When Sn_Sb (site 4 of 5) in monoclinic In2Ga4AsSb5 (space group Pm) (20% Sn doping) is calculated with LDA, the N(E) within ~0.4 eV of EF is 0.167 states/eV per atom.
We ran SevenNet-l3i5+D3(BJ) (machine-learned potential) on Nb_Sn (next to 6 Se) in trigonal ordered SnS0.5Se1.5 (space group P3m1) (1/8 substitution) and found that its substitutional energy is -1.35 eV.
We ran PBEsol on Pb_Ga (site 3 of 3) in triclinic ordered Ga0.75Al0.25As0.5P0.5 (space group P1) (1/12 substitution) and found that its substitutional energy is 2.07 eV.
We ran PBE on the (001) lacunar spinel GaTa4Se8 surface (thickness t = 10.3 Å) and found that its WF is 4.49 eV.
When a sheet of SnBiSbTe4 (space group C2/m) (2 layers) is calculated with r2SCAN, the ionization potential (IP) is 4.89 eV.
When the (100) orthorhombic RuIr3O8 surface (space group Cmmm) (thickness t = 9.5 Å) is calculated with PBEsol, the average nearest-neighbor distance ⟨dNN⟩ is 1.947 angstrom, the separation of the film's two opposite outermost atomic planes is 8.756 angstrom and the shortest interatomic contact is 1.865 angstrom.
When W_Mo in 2H-MoTe2 (space group P6_3/mmc) (+2% biaxial strain in the (0001) plane, 1/8 doping) is calculated with rev-vdW-DF2, the substitutional energy is 0.60 eV.
When the (111) fluorite-type CoSi2 surface (thickness t = 18.4 Å) is calculated with WC, the calculated bandgap is 0.00 eV.
When the (110) rock-salt SnSe surface (thickness t = 10.5 Å) is calculated with PBEsol, the specific surface energy is 0.47 J m-2.
When the (11-20) rhombohedral ordered In0.6Ga0.4P0.8As0.2 surface (space group R3m) (thickness t = 6.2 Å) is calculated with PBE, the ionization potential (IP) is 5.22 eV.
When neutral Vac_Au in L12-ordered Au3Cu (32-site supercell, μ_Au at the Au-rich limit) is calculated with PBE+D4 (remark: doubtful: it includes the strain energy of another functional's geometry), the E_f is 1.07 eV.
We ran PBEsol on rhombohedral Ba2CuO2Br (space group R-3m) and found that its lattice parameter a is 4.278 angstrom and its length of lattice vector c is 28.94 angstrom. Experiment gives it a = 4.281, c = 29.417 Å (diffraction).
When a sheet of InS (space group P63/mmc) (3 layers) is calculated with LDA, the effective mass of electrons is 0.19 m_e.
We ran r2SCAN on the (100) tetragonal HfNi2Si2 surface (space group I4/mmm) (thickness t = 5.6 Å) and found that its N(E) within ~0.2 eV of EF is 0.681 states/eV per atom.
We ran PBEsol+D3 on the (10-10) trigonal MgZn5O6 surface (space group P31m) (thickness t = 4.9 Å) and found that its E_vac − E_CBM is 3.76 eV.
When orthorhombic LiBiSeTe (space group Pmn2_1) is calculated with HSE06@PBE, the calculated bandgap is 1.20 eV.